* orthorhombic Ga2InNAs2 (space group Imm2, #44): vdW-DF-C09 volume 20.4 Å³ per atom
* L12 Ni3Mn (space group Pm-3m), on the lattice of Ni3Pd: MGGAC calculated band gap 0.00 eV [observed: unstrained Ni3Mn (ordered fcc, Pm-3m): band gap = 0 eV (metallic, no gap)]
* tetragonal HfTi2InB (space group P4/mmm, #123): RPA@r2SCAN formation energy from the elements -0.39 eV atom⁻¹
* rhombohedral Lu2PbCl2 (space group R-3m, #166): BEEF-vdW electronic density of states near the Fermi level (within about 0.2 eV) 0.145 states/eV per atom
* rhombohedral ordered PtS1.75Te0.25 (space group R3m, #160), keeping the Mo4S7Te lattice: PBEsol lowest zone-centre optic mode frequency (negative when imaginary) 67.75 1/cm
* tetragonal CaSnO2S (space group P4mm, #99): r2SCAN volume 17.2 Å³ per atom
* tetragonal InGa2Sb3 (space group I-4m2, #119): PET-OMAD-S (machine-learned potential) (remark: without LO-TO splitting) ω_max(Γ) 206 1/cm
* tetragonal ZrTiZnGa (space group I-4m2, #119): HSE06 formation energy from the elements -0.38 eV atom⁻¹
* Y6AlGaSe4 (space group C2/m), +0.5% biaxial strain in the (001) plane: r2SCAN volume 25.0 Å³ per atom
* hexagonal TaRuCo (space group P63/mmc, #194), at a pressure of 9 GPa: r2SCAN (remark: without LO-TO splitting) ω_max(Γ) 288 1/cm
* L12 CoPt3, +3% biaxial strain in (001), no Poisson relaxation: PBEsol net magnetization 0.76 μ_B/atom [observed: unstrained Co0.25Pt0.75 (Pm-3m): saturation moment per atom = 0.61 μB]
* monoclinic ScGe2SbSe5 (space group Cm, #8): PBEsol (remark: without LO-TO splitting) ω_max(Γ) 234 1/cm
* monoclinic Sb4O2S2TeSe (space group Cm, #8), uniaxial [010] strain of +2%, laterally clamped: rVV10 strain energy 2.747 meV/atom, uniaxial tensile stress (negative in compression) 1.749 GPa
* rhombohedral NaLaTe2 (space group R-3m, #166): SCAN+rVV10 calculated band gap 1.74 eV
* cubic Hf3Pb (space group Pm-3m, #221): HSE06 (remark: without LO-TO splitting) ω_max(Γ) 134 1/cm
* MgCd2SeTe2 (space group P3m1): r2SCAN calculated band gap 1.39 eV
* orthorhombic Pt2PdGe (space group Fmmm, #69), keeping the Pt2NiGe lattice: HSE06 calculated band gap 0.00 eV
* rhombohedral RbAg2RhF6 (space group R-3, #148), (11-20)-plane biaxial strain: -0.8%: HSE06 calculated Eg^dir 3.804 eV
* orthorhombic SrCaMg4Ga2Sn2 (space group Amm2, #38): PET-MAD-S 1.6 (machine-learned potential) volume 25.3 Å³ per atom
* cubic Cs2HgSe (space group Fm-3m, #225): r2SCAN (remark: doubtful) hole effective mass (harmonic mean over directions) 1.072 m₀
* orthorhombic Ag2CdGeS2Te2 (space group Fmm2, #42): BEEF-vdW electronic density of states near the Fermi level (within about 0.2 eV) 0.090 states/eV per atom
* trigonal In2Al4P3Sb3 (space group P3m1, #156), keeping the In2Ga4P3Sb3 lattice: HSE06 calculated Eg^dir 1.077 eV
* ZnS (space group R3m), +4.5% biaxial strain in the (0001) plane, other dimensions held: HSE06 calculated Eg^dir 2.807 eV, strain energy 41.12 meV/atom, average in-plane stress (tensile positive) 6.633 GPa [observed: unstrained ZnS (zinc blende, F-43m): band gap = 3.68 eV (direct, bulk)]
* trigonal In2Ga2S3Te (space group P3m1, #156): rVV10 volume 27.2 Å³ per atom